When hydrolysis of the In–O bond in the In2O3 cluster model In(OH)F(H2O)-OIn(OH)2(H2O) by H2O in aqueous solution (3 further explicit waters, in pure water, hydrolysis) is calculated with ωB97M-V/SMD//B3LYP-D4 (remark: this method missed its lab check; the metal has fewer neighbors than in many solids, so may react far more easily than its film; the metal may hold too few waters; ωB97M-V's barriers on metals are below measured ones; forms with a further bridge, which can be much lower, were left out), the ΔG‡ component at 25 °C from the electronic energy in vacuum is 10.0 kJ/mol, the contribution of implicit solvation to the free energy of activation at 25 °C is 32.6 kJ/mol, the zero-point energy contribution to the Gibbs free energy of activation at 25 °C is 2.1 kJ/mol, the finite-temperature enthalpy correction to the Gibbs free energy barrier (without ZPVE) at 25 °C is -2.8 kJ/mol and the −TΔS‡ at 25 °C is 4.4 kJ/mol.
When α-titanium silicocarbide is calculated with DFT-r2SCAN, the cell length a is 3.0669 Å and the lattice parameter c is 17.6801 Å. In the lab, it shows a = 3.066 Å (powder, X-ray diffraction).
We ran a mean-field microkinetic model on RPBE//rev-vdW-DF2 (worse than guessing on published processes) on thermal ALD of rhodium films on Rh(111) from RhF6, with N2H4 as the second reactant (doses: 10 Pa for 2 s then 100 Pa for 10 s, with 5 s purges) (remark: this model missed its lab check; saturation is unsure, as dense layers rebuild the surface; self-limited growth) and found that its net Rh loading per cycle at T = 300 °C is 0.39 atoms/nm².
We ran LAK + Landauer transport on the hcp Ru(0001) / D023 Al3Zr(114) junction (listed from the bottom up, matched at 28:3 surface cells, strained by up to 1.1%, each crystal's close-packed rows turned from the last one's by 13°) (remark: the same calculation in r2SCAN missed its lab check on sharp joins of pure metals; an idealized interface) and found that its specific resistance (resistance × area) is 1.95 fΩ m², its mean electron reflection probability for incidence from the lower Ru is 83.4 %, its mean electron reflection probability for incidence from the upper Al3Zr is 26.4 % and its ballistic Landauer conductance per unit area is 0.2815 ×10¹⁵ S/m².